Calculations on ordered In0.5Ga0.5P in Pmn2_1 with GGA-PBEsol yield a maximum first-shell bond length around indium of 2.545 Å.
Calculations on Pt2Ni6GeSi7 in Pm with SevenNet-0 (machine-learned potential) (remark: without LO-TO splitting) yield a highest phonon wavenumber at q = 0 (without LO–TO splitting) of 380 1/cm.
Calculations on a 2D sheet of ordered Hf0.5Zr0.5Se2 (in-plane strain: +1.6%, biaxial) with GGA-PBE yield an E_strained − E_unstrained of 4.770 meV atom⁻¹ and a mean in-plane 2D stress (positive = tensile) of 1.196 N/m.
With LDA, we obtain for MnCl2 in C2/m a highest spin moment of any atom of 4.692 Bohr magnetons.
With PW91, we obtain for ScPdZnAl in F-43m a lowest zone-centre optic mode frequency (negative when imaginary) of 110.7 1/cm.
With optB88-vdW, we obtain for zinc blende InBi (-2.4% biaxial strain parallel to (110)) an E_strained − E_unstrained of 6.986 meV atom⁻¹ and an average in-plane stress (σ_xx + σ_yy)/2 (tensile > 0) of -1.209 GPa.
With EAM (force field), we obtain for delta-TaNi3 (-3.6% axial strain in the [001] direction) an average volume per atom of 11.8 Å³ per atom. Experiment gives unstrained TaNi3 (Pmmn) a volume of 12.34 Å³/atom (diffraction).
With MACE-MPA-0 (machine-learned potential), we obtain for LiC in I41/acd an average volume per atom of 11.8 Å³ per atom. In the lab, LiC (Immm) shows a volume of 11.99 Å³/atom (diffraction).
With rev-vdW-DF2, we obtain for HgF in I4/mmm an average volume per atom of 18.8 Å³ per atom. Experiment gives HgF (I4/mmm) a volume of 18.25 Å³/atom (diffraction).
Calculations on ZrCuSi2 in P4/nmm (under biaxial strain of -3% in the (001) plane, other dimensions fixed) with PET-MAD-S 1.6 (machine-learned potential) yield a lowest zone-centre optic mode frequency (negative when imaginary) of 154.8 1/cm.
Calculations on RuCuAl2 in Cmmm with GGA-PBEsol yield a unit cell dimension a of 5.717 Å, a b of 24.04 Å, a cell length c of 3.037 Å, a crystallographic density D_x of 6.958 g/cm3, an average nearest-neighbor distance ⟨d_NN⟩ of 2.553 Å and a smallest first-neighbour distance of ruthenium of 2.536 Å.
Calculations on Ta4WC5 in I4/m with LDA (VWN) yield a computed band gap of 0.00 eV.